Q: What does AM05 give for In3Lu5 (P63/mcm)?
A: The ΔEf is -0.36 eV/atom.

Q: What does r2SCAN+U give for perovskite KCuF3 (I4/mcm)?
A: The ΔEf is -2.42 eV/atom.

Task: estimate the optB88-vdW result for double perovskite Ba2NiO6W.
Answer: ΔEf -2.60 eV/atom

Q: What does SCAN give for A15 Ti3Ir (Pm-3n)?
A: The ΔEf is -0.73 eV/atom.

Task: estimate the B3LYP result for antifluorite Li2Te.
Answer: ΔEf -1.28 eV/atom
In the lab, it shows a formation enthalpy of -85 kcal/mol, or -1.23 eV/atom (298 K).

Q: What does r2SCAN give for CdCl2 (R-3m)?
A: The ΔEf is -1.37 eV/atom.
When CdCl2 (R-3m) is measured, the formation enthalpy is -391.5 kJ/mol (C19, 298.15 K).

Q: What does vdW-DF3-opt2 give for BaMn2Sb2 (I4/mmm)?
A: The ΔEf is -0.40 eV/atom.

Task: estimate the SCAN result for α-O3Rh2.
Answer: ΔEf -0.98 eV/atom
As measured, O3Rh2 (phase not stated) has a formation enthalpy of -382.39 kJ/mol (298 K).

Task: estimate the PET-OMat (a learned potential that was trained on PBE), at its own relaxed structure and not DFT's result for SSm (Fm-3m).
Answer: ΔEf -2.02 eV/atom
When it is measured, the formation enthalpy is -430.9 kJ/mol (298 K).

Q: What does r2SCAN give for α-CdSO4 (Pmn21)?
A: The ΔEf is -1.51 eV/atom.
Experiment gives it a formation enthalpy of -933.5 kJ/mol (298 K).

Q: What does B3LYP give for HoMnO3 (P63cm)?
A: The ΔEf is -3.08 eV/atom.

Task: estimate the r2SCANh result for Ba3GeS5 (Pnma).
Answer: ΔEf -1.91 eV/atom

Task: estimate the BEEF-vdW result for LiBaB9O15 (R-3c).
Answer: ΔEf -2.53 eV/atom

Q: What does r2SCAN+rVV10 give for CaSi2B2O8 (Pnma)?
A: The ΔEf is -3.03 eV/atom.

Task: estimate the HSE06+D3 result for galena (PbS) (Fm-3m).
Answer: ΔEf -0.60 eV/atom
Experiment gives PbS (Fm-3m) a formation enthalpy of -24 kcal/mol, or -0.52 eV/atom (galena, 298 K).

Task: estimate the MS2 result for galenobismutite (Bi2PbS4).
Answer: ΔEf -0.42 eV/atom